DFT results

titanite-type CaSi2O5 (space group #15)
functional: PBE0
calculated smallest direct gap: 7.94 eV

alpha-calcium silicon nitride, r²SCAN-relaxed geometry
functional: B3LYP
calculated smallest direct gap: 5.21 eV
observed: optical gap = 4.5 eV (at an unstated temperature, by diffuse reflectance)

BaKB5O9 (space group #14)
functional: HSEsol
calculated smallest direct gap: 6.78 eV

huntite-type yttrium aluminum borate
functional: r2SCAN0
calculated smallest direct gap: 8.67 eV
observed: optical gap = 7.5 eV (ultraviolet transmission cutoff)

orthorhombic palladium disulfide (space group #61), cell and ions relaxed in r2SCAN+rVV10
functional: HISS
calculated smallest direct gap: 2.16 eV

AsI3 (space group R-3), on the r2SCAN+rVV10 structure
functional: G0W0@r2SCAN
calculated smallest direct gap: 3.21 eV

In2Li2GeS6 (space group #9)
functional: HSEsol
calculated smallest direct gap: 3.04 eV
observed: band gap = 3.45 eV

pyrite-type manganese diselenide, r²SCAN-relaxed geometry
functional: B3LYP
calculated smallest direct gap: 2.17 eV

Cs2ZnGe3Te8 (space group P212121)
functional: HSE06, corrected for spin-orbit coupling
calculated smallest direct gap: 1.25 eV
observed: band gap = 1.07 eV (orthorhombic)

ZnEr2BaO5 (space group #62)
functional: HSE06+D3
remark: 4f levels left out
calculated smallest direct gap: 4.75 eV

chalcopyrite cadmium tin phosphide (space group #122), cell and ions relaxed in r2SCAN+rVV10
functional: PBE0
calculated smallest direct gap: 1.80 eV
observed: band gap = 1.15 eV (chalcopyrite)

Hg7InS6Cl5 (space group P-1)
functional: r2SCAN+rVV10, corrected for spin-orbit coupling
calculated smallest direct gap: 1.90 eV

Dy4GaSbS9 (space group Aea2)
functional: HSEsol
remark: 4f levels left out
calculated smallest direct gap: 3.09 eV
observed: band gap = 2.58 eV (orthorhombic)

calcite-type gallium borate, r²SCAN-relaxed geometry
functional: HISS
calculated smallest direct gap: 7.52 eV

1T-tin(IV) selenide
functional: LDA
calculated smallest direct gap: 0.68 eV
observed: smallest direct gap = 1.97 eV (CdI2 type, single crystal, 77 K, allowed direct transitions, optical absorption edge)

Tl3TaS4 (space group I-43m), on the r2SCAN+rVV10 structure
functional: r2SCAN0
calculated smallest direct gap: 4.14 eV
observed: band gap = 2.6 eV